DFT results

Compound & Space group & experimental value & Theory & Remark & Result \\
\hline
ilmenite-type NiMnO3 & R-3, no. 148 & ordered moment 2.2 μB (for Mn, neutron diffraction), saturation magnetisation 0.126 T (ilmenite, 298 K) & r²SCAN & - & maximum on-site magnetic moment 2.42 μ_B; μ_0M_s 0.25 T; energy change from FM to the most stable non-FM ordering -116 meV per magnetic atom \\
Sn1 Y1 Zn1 & P3m1, no. 156 & - & r²SCAN & - & ΔE_f -0.65 eV atom⁻¹ \\
Na4Si5N8 & P21212 & - & r²SCAN & - & mass density 3.09 g/cc; ΔE vs. competing phases 39 meV atom⁻¹; crystal binding energy relative to isolated atoms 4.93 eV atom⁻¹ \\
Cd1 Cu2 S4 Si1 & Pmn2_1, no. 31 & volume 19.24 Å³/atom (diffraction) & r2SCAN+rVV10 & - & cell volume per atom 18.9 Å³ per atom \\
F6 P1 Rb1 & P6_3/mmc, no. 194 & - & an optimally tuned hybrid with spin-orbit coupling & - & calculated band-gap energy 14.34 eV \\
Cs3 H2 & R32, no. 155 & - & r²SCAN & - & magnetization M 0.00 μ_B/atom \\
Au1 Ba1 Sb2 & P2_1/m, no. 11 & - & r²SCAN & - & ΔE_f -0.69 eV atom⁻¹ \\
Ba2 O5 Ru1 & P4/mmm, no. 123 & - & r²SCAN & - & magnetization M 0.00 μ_B/atom \\
Ca1 F6 Zr1 & P4_2/m, no. 84 & - & r2SCAN+rVV10 & - & mass density 4.08 g/cc; ΔE vs. competing phases 11 meV atom⁻¹; crystal binding energy relative to isolated atoms 5.87 eV atom⁻¹ \\
Cs2PdClF5 & I4mm & - & r²SCAN & - & mass density 4.25 g/cc; ΔE vs. competing phases 22 meV atom⁻¹; crystal binding energy relative to isolated atoms 3.43 eV atom⁻¹ \\
Ag1 Cu4 Lu1 S4 & P2_1/c, no. 14 & - & HSE06 & - & magnetization M 0.00 μ_B/atom \\
Fe2RuCl6 & C2/m & - & r2SCAN+rVV10 & - & cell volume per atom 20.5 Å³ per atom \\
cristobalite-like GeSe2 & I-42d, no. 122 & - & HSEsol & - & cell volume per atom 27.0 Å³ per atom \\
Co1 K1 O2 & P4/nmm, no. 129 & - & a Pourbaix diagram (r2SCAN+U, with tabulated energies of ions and oxides) & - & maximum fraction of atoms other than O and H dissolved or released as gas at pH 0 between 1.23 and 1.8 V 100 %; V(O-containing solid products)/V(parent) at maximum ΔG_pbx over 1.23 to 1.8 V, pH 0 0.0; largest thermodynamic driving force for aqueous decomposition at pH 0 over the 1.23 to 1.8 V potential window 0.64 eV atom⁻¹ \\
Pt1 Sn1 Sr1 & Pnma, no. 62 & - & GGA-PBE & - & magnetization M 0.00 μ_B/atom \\
B3 Cr5 & I4/mcm, no. 140 & - & GGA-PBE & - & mass density 6.61 g/cc; ΔE vs. competing phases -10 meV atom⁻¹; crystal binding energy relative to isolated atoms 5.34 eV atom⁻¹; electronic density of states at the Fermi level N(E_F) 0.78 per eV per atom \\
Er1 Na1 S2 & R-3m, no. 166 & volume 22.37 Å³/atom (diffraction) & rev-vdW-DF2 & - & cell volume per atom 21.9 Å³ per atom \\
Mg1 Mn1 Rh1 Sn1 & I-4m2, no. 119 & - & r²SCAN & - & maximum on-site magnetic moment 3.99 μ_B; μ_0M_s 0.72 T; unsigned degree of spin polarisation at E_F 16 % \\
B2 F8 Mg1 & C2/m, no. 12 & - & r2SCAN+rVV10 & - & cell volume per atom 11.0 Å³ per atom \\
wurtzite AlAs & P63mc & AlAs (F-43m): volume 22.67 Å³/atom (diffraction) & HSEsol & - & cell volume per atom 22.6 Å³ per atom \\
CsClF4 & Immm & - & r2SCAN+rVV10 & - & mass density 3.78 g/cc; ΔE vs. competing phases -66 meV atom⁻¹; crystal binding energy relative to isolated atoms 2.56 eV atom⁻¹ \\
KPdRhF6 & P4mm & - & HSE06 & - & ΔE_f -1.84 eV atom⁻¹ \\
Ba1 Mn2 O5 Y1 & P4/mmm, no. 123 & Ba1 Mn2 O5 Y1 (P4/nmm): saturation moment per atom 0.1056 μB (powder, magnetization) & GGA-PBE & - & magnetization M 0.00 μ_B/atom \\
Rh1 Sn1 Ta1 & P6_3/mmc, no. 194 & - & r2SCAN+rVV10 & - & mass density 13.09 g/cc; ΔE vs. competing phases 203 meV atom⁻¹; crystal binding energy relative to isolated atoms 6.14 eV atom⁻¹; electronic density of states at the Fermi level N(E_F) 0.61 per eV per atom \\
EuReB4 & Cmmm & - & r²SCAN & - & maximum on-site magnetic moment 6.44 μ_B; μ_0M_s 1.22 T; unsigned degree of spin polarisation at E_F 69 %; energy change from FM to the most stable non-FM ordering 18 meV per magnetic atom \\
O10 P1 Pb1 V3 & P1, no. 1 & - & r2SCAN+U & the magnetic order is undecided & maximum on-site magnetic moment 0.79 μ_B; μ_0M_s 0.11 T \\
BeSiP2 & P-4m2 & - & r²SCAN & - & ΔE_f -0.44 eV atom⁻¹ \\
MnRh3S6 & P21 & - & r2SCAN+rVV10 & - & mass density 5.79 g/cc; ΔE vs. competing phases 50 meV atom⁻¹; crystal binding energy relative to isolated atoms 4.61 eV atom⁻¹; electronic density of states at the Fermi level N(E_F) 0.26 per eV per atom \\
Cu1 Mn2 Te4 Tl1 & Ima2, no. 46 & - & r2SCAN+rVV10 & - & ΔE_f -0.29 eV atom⁻¹ \\
BeGeN2 & Pna21 & - & the RPA on formation and cohesion (on PBEsol's orbitals) & - & RPA-calculated E_form -0.72 eV atom⁻¹; E_coh (RPA) 4.84 eV atom⁻¹ \\
Ca4 Co1 O5 & C2/m, no. 12 & - & r2SCAN+U+rVV10 & - & ΔE_f -2.85 eV atom⁻¹ \\
HfCuSi2 & P4/nmm & - & GGA-PBE & - & ΔE_f -0.47 eV atom⁻¹ \\